Calculated properties

Formula & Symmetry & Case & Method & Remark & Result & experiment \\
\hline
cubic TiNbCo$_4$ & No. 216 & - & SevenNet-l3i5 (machine-learned potential) & without LO-TO splitting & highest optical phonon frequency at Γ 321 cm^-1 & - \\
orthorhombic BaCaTi$_2$O$_6$ & No. 25 & - & GGA-PBE & - & mass per unit volume 4.697 g/cc; average nearest-neighbor distance ⟨d$_{NN}$⟩ 2.022 angstrom; a 3.882 angstrom; b 7.780 angstrom; c-axis length 4.321 angstrom; average of the 12 shortest interatomic distances from the Ca site 2.806 angstrom & - \\
orthorhombic NbMnAs$_5$ & No. 62 & - & GGA-PBE & - & net spin moment 0.4 μ_B/atom & - \\
orthorhombic K$_4$NaAgCl$_6$ & No. 65 & +2.25% shear deformation between [010] and [001] & GGA-PBE & - & CBM effective mass 0.52 m_e & - \\
tetragonal ordered Zr$_{0.5}$Ti$_{0.5}$O$_2$ & No. 119 & under biaxial strain of +2% in the (001) plane & HSE & - & calculated minimum direct band gap 3.790 eV & unstrained Zr0.5Ti0.5O2 (alloy, Pbcn): band gap 3.65 eV (diffuse reflectance at room temperature) \\
1T-Li$_2$MnO$_2$ & - & +1.5% uniaxial deformation along [0001] & DFT-LDA & - & net spin moment 1.0 μ_B/atom & - \\
rhombohedral BiRuFe$_2$O$_6$ & No. 146 & - & GGA-PBEsol & - & volume per atom 11 Å3/atom & - \\
trigonal ordered AlSe$_{0.75}$S$_{0.25}$ & No. 156 & - & HSE06@PBE & - & calculated minimum direct band gap 3.059 eV & - \\
monoclinic PdRuCo$_8$ & No. 10 & under biaxial strain of -3% in the (010) plane & r²SCAN & - & net spin moment 1.6 μ_B/atom & - \\
cubic Eu$_3$InO & No. 221 & - & GGA-PBE & - & volume per atom 26 Å3/atom & - \\
tetragonal TaVSe$_5$ & No. 107 & at a pressure of 4 GPa & GGA-PBEsol & - & density of electronic states g(E) within roughly 0.2 eV on either side of the Fermi level 0.612 states/eV per atom & - \\
Ga6P2AsSb3 & P3m1 & - & PET-MAD-S 1.6 (machine-learned potential) & - & K$_0$ 60 GPa & - \\
α-germanium monotelluride & No. 160 & - & SevenNet-0 (machine-learned potential) & without LO-TO splitting & highest optical phonon frequency at Γ 130 cm^-1 & highest zone-centre phonon 127 cm⁻¹ (rhombohedral ferroelectric, Raman scattering) \\
trigonal Ti$_2$NbCN$_2$ & No. 164 & (0001) biaxial strain, ε$_∥$ = -4.5%, ε$_⊥$ = 0 & GGA-PBEsol & doubtful: the k-mesh, or the interpolation on it, may be too coarse & density of electronic states g(E) within roughly 0.2 eV on either side of the Fermi level 0.335 states/eV per atom & - \\
monoclinic Hg$_2$ZnTe$_3$ & No. 5 & uniaxial ε_[100] = +1%, ε$_⊥$ = 0 & GGA-PBE & doubtful & average high-frequency dielectric constant 12.96; n$_∞$ (orientational average) 3.601 & - \\
tetragonal ordered Hf$_{0.5}$Zr$_{0.5}$C & No. 123 & - & revPBE & doubtful: it includes the strain energy of another functional's geometry & configurational energy (R$\bar{3}$m ordering taken as zero) 0.363 meV atom⁻¹ & - \\
tetragonal ScBiAl$_2$O$_6$ & No. 121 & at a pressure of 5 GPa & DFT-LDA & - & a 5.096 angstrom; c-axis length 7.360 angstrom; mass per unit volume 7.017 g/cc; average nearest-neighbor distance ⟨d$_{NN}$⟩ 1.938 angstrom & - \\
monoclinic Mn$_2$SiMoO$_7$ & No. 8 & - & GGA-PBEsol & - & volume per atom 12 Å3/atom & - \\
orthorhombic ScPb$_2$AsO$_6$ & No. 44 & - & GGA-PBE & doubtful & CBM effective mass 0.54 m_e & - \\
hexagonal ordered AlSe$_{0.5}$S$_{0.5}$ & No. 187 & under biaxial strain of -2.25% in the (0001) plane & PET-OMAD-S+D3(BJ) (machine-learned potential) & - & lowest optical-branch frequency at the BZ center (negative for an imaginary mode) 31.57 cm^-1 & - \\
antiperovskite Mn$_3$GaC & No. 221 & FM & r²SCAN & - & density of electronic states g(E) within roughly 0.4 eV on either side of the Fermi level 0.689 states/eV per atom; spin polarisation near the Fermi level -13.44 %; largest single-site spin moment (m$_{max}$) 2.815 μ_B & Mn3GaC (cubic perovskite type, Pm-3m): ordered moment 1.8 μB (for Mn, 4.2 K, antiferromagnetic state, neutron diffraction) \\
β-Ge3N4 & P63/m & - & GGA-PBE & - & formation energy from the elements 0.0 eV/atom & Ge3N4 (phase not stated): formation enthalpy -65.3 kJ/mol (298 K) \\
2H-aluminum nitride & - & - & GGA-PBE & - & volume per atom 11 Å3/atom & volume 10.43 Å³/atom (diffraction) \\
SnZrTiS$_6$ & - & sheet & GGA-PBE & - & ionization potential (IP) 6.4 eV & - \\